| compound | symmetry | system | theory | remark | theoretical E_gap [eV] | experimental value |
|---|---|---|---|---|---|---|
| monoclinic Pb8Sc5Zr3 | No. 8 | - | HSE06 | - | 0.00 | - |
| TaPt2SSe5 | Cm | sheet, 2 layers | rVV10 | - | 0.00 | - |
| orthorhombic Sr3AsSb(100) surface | No. 59 | t_film = 7.1 Å | r²SCAN | - | 0.42 | - |
| monoclinic PtHf2Se3Te3 | No. 8 | - | HSE12s | - | 0.70 | - |
| cubic Au12Ge(001) surface | No. 204 | t_film = 7.7 Å | HSE06 | - | 0.00 | - |
| tetragonal GaInPd2(110) surface | No. 123 | t_film = 4.3 Å | HSE06 | - | 0.00 | - |
| orthorhombic Fe5As(010) surface | No. 65 | t_film = 11.8 Å | HSE12s | - | 0.00 | - |
| Ca3Pd4Bi2 | C2/m | (110) surface, 8.4 Å film | HSEsol+SOC | - | 0.00 | - |
| HgP2 | P43212 | - | HSE06 | - | 1.83 | - |
| cubic AlSr3O | No. 221 | - | HSE06 | - | 0.00 | - |
| orthorhombic BiCu3Se4(110) surface | No. 31 | t_film = 10.4 Å | HSE06 | - | 0.00 | - |
| Pd3PtCu2Al2 | Fmm2 | - | HSE06 | - | 0.00 | - |
| tetragonal RuScC2 | No. 129 | - | TASK | - | 0.00 | - |
| monoclinic AlIn2As2Sb(010) surface | No. 8 | t_film = 8.6 Å | HSE06 | - | 1.61 | - |
| tetragonal TaCaNO2(100) surface | No. 140 | t_film = 10.9 Å | HSEsol | - | 2.78 | bulk TaCaNO2 (orthorhombic perovskite, Pnma): band gap 2.4 eV (powder, diffuse reflectance) |
| cubic lanthanum monoxide(001) surface | No. 217 | t_film = 11.1 Å | TM | - | 0.00 | bulk LaO (NaCl type, Fm-3m): band gap 0 eV (metallic, no gap) |
| chalcopyrite cadmium silicon diphosphide | - | - | DD-RSH-CAM | - | 1.97 | band gap 2.1 eV (single crystal) |
| tetragonal GaIn4P5(100) surface | No. 82 | t_film = 13.7 Å | r²SCAN | - | 1.24 | bulk Ga0.2In0.8P (alloy, F-43m): band gap 1.54 eV (single crystal, 300 K, direct, absorption) |
| La3Rh2NiSn3 | P-62m | (10-10) surface, 19.4 Å film | HSE06 | - | 0.00 | - |
| δ-lithium aluminium oxide(110) surface | - | t_film = 5.5 Å | GW (G0W0 from r2SCAN) | doubtful | 7.01 | - |
| orthorhombic NiPd2Te2(010) surface | No. 72 | t_film = 11.3 Å | PBEsol | - | 0.00 | - |
| orthorhombic Al2PdCaGe | No. 42 | - | HSE06 | - | 0.00 | - |
| BiAuTe | - | slab model of the (001) surface, ≈10-Å-thick layer, indices in the ordered crystal's lattice basis | r²SCAN | - | 0.36 | - |
| rhombohedral Sn4AgNi2 | No. 166 | - | HSE06 | - | 0.00 | - |